First-principles data

Calculations on Ca1 In1 Sc1 [P6_3/mmc, No. 194] with r²SCAN yield a K_0 of 48 GPa.

Calculations on Si1 Te1 Y2 [R-3m, No. 166] with r2SCAN+rVV10 yield a computed E_g of 0.00 eV.

With HSE, we obtain for wurtzite CdS [P6_3mc, No. 186] a computed E_g of 2.19 eV. When CdS (P63mc) is measured, the band gap is 2.42 eV (wurtzite, at Γ).

With r²SCAN, we obtain for the (10-14) face of Si5 Sr4 Zn3 [P-6m2, No. 187] an E_surf of 0.85 J/m^2.

With HSE, we obtain for Cu2 Fe1 Ge1 Se4 [I-42m, No. 121] a computed E_g of 1.26 eV.

With Boltzmann equation in r2SCAN, we obtain for Ag1 F1 Sr1 Te1 [P4/nmm, No. 129] an average frequency-normalised phonon linewidth at 300 K (Boltzmann transport, r2SCAN) of 9.57 %.

With r²SCAN, we obtain for Ca1 O4 Ru1 [P-1, No. 2] a largest local moment of 0.78 Bohr magnetons, a saturation magnetization of 0.00 T and an energetic preference for ferromagnetism over the lowest-lying alternative ordering of -26 meV per magnetic atom.

With r2SCAN+U, we obtain for Ag3 F6 Ni1 [P2_1/c, No. 14] a magnetic moment of 0.10 μB per atom.

With phonons at Γ and the response to a field (r2SCAN), we obtain for Cu1 S2 Y1 [Pnma, No. 62] a static dielectric constant used in AMSET of 14.4 and an effective polar optical phonon energy ħω_po of 36 meV.

Calculations on MgGa2O4 [P4122] (temperature: 300, grain: 50, mass of: Mg, mass: 50.9) with Boltzmann equation in PET-OMat, on a structure that the potential relaxed and DFT didn't, with Mg's mass set to 50.9 yield a coherence fraction κ_C/κ_L at 300 K (MLIP, BTE, one element's mass changed) of 2.81 %, a four-phonon scattering fraction for heat-carrying phonons at 300 K (BTE, MLIP, one element's mass changed) of 2.7 %, a mean free path above which phonons carry half of the heat at 300 K (Boltzmann transport equation, machine-learned potential, altered mass for one element) of 189.2 nm, a lattice thermal conductivity along the a axis at 300 K from the Boltzmann transport equation using a machine learning interatomic potential, with the mass of one element altered of 23.27 W m⁻¹ K⁻¹, a b-axis lattice thermal conductivity κ_lat at 300 K with mass substitution on one element (machine-learned interatomic potential, phonon BTE) of 23.27 W m⁻¹ K⁻¹ and a κ_lat,c (300 K, BTE, ML potential, mass substitution on one element) of 25.77 W m⁻¹ K⁻¹.

Calculations on the (131) surface of C49 HfSi2 [Cmcm] with GGA-PBEsol yield a work function of 4.39 eV. Experimentally, HfSi2 (Cmcm) has a work function of 4.51 eV (298 K).

With r²SCAN, we obtain for B1 Ca1 O4 Sc1 [Pnma, No. 62] a density ρ of 3.29 g/cc, an E_compound − E_competing phases of -12 meV per atom and a cohesive energy per atom of 6.74 eV per atom.

With vdW-DF-cx, we obtain for Cu1 Rh5 [P-3m1, No. 164] a density ρ of 12.01 g/cc, an E_compound − E_competing phases of 26 meV per atom and a density of states at the Fermi level of 1.18 per eV per atom.

Calculations on the (110) face of Ag1 B1 O4 Zn2 [I-42m, No. 121] with r²SCAN yield an E_surf of 0.92 J/m^2.

Calculations on As3 Sn4 [R-3m, No. 166] with GGA-PBEsol yield an average volume per atom of 24.7 Å³/atom. As measured, it has a volume of 24.76 Å³/atom (diffraction).

Calculations on the (110) surface of Ba2SrSeO6 [Fm-3m] with r²SCAN yield an E_surf of 0.94 J/m^2.